First-principles data

trigonal Cd2I6Zn in P-3m1 | PBE+D3(BJ) | atomic volume: 34.2 A^3/atom
hexagonal TeZn in P6_3mc, at p = 2 GPa | DFT (LDA) | atomic volume: 25.8 A^3/atom; vs experimental value: TeZn (P63mc) at ambient pressure: volume 27.59 Å³/atom (diffraction)
trigonal O2Sn in P3_121 | DFT-PBE | atomic volume: 18.3 A^3/atom; vs experimental value: O2Sn (P42/mnm): volume 11.92 Å³/atom (diffraction)
cubic Ru3Si in Fm-3m | DFT-PBE | atomic volume: 13.7 A^3/atom
rhombohedral ordered Ga0.75Al0.25P in R3m | DFT-PBEsol | atomic volume: 20.2 A^3/atom
CaPbTi2O5S in Amm2, at 10 GPa | r2SCAN+rVV10 | atomic volume: 13.3 A^3/atom
tetragonal Al8Cu2NiTi in P422, biaxial ε∥ = -2.4%, (110) plane | EAM (force field) | atomic volume: 16.6 A^3/atom
monoclinic Co6Fe7Ni in P2/m, biaxial ε∥ = -0.5%, (001) plane | DFT-PBE | atomic volume: 11.5 A^3/atom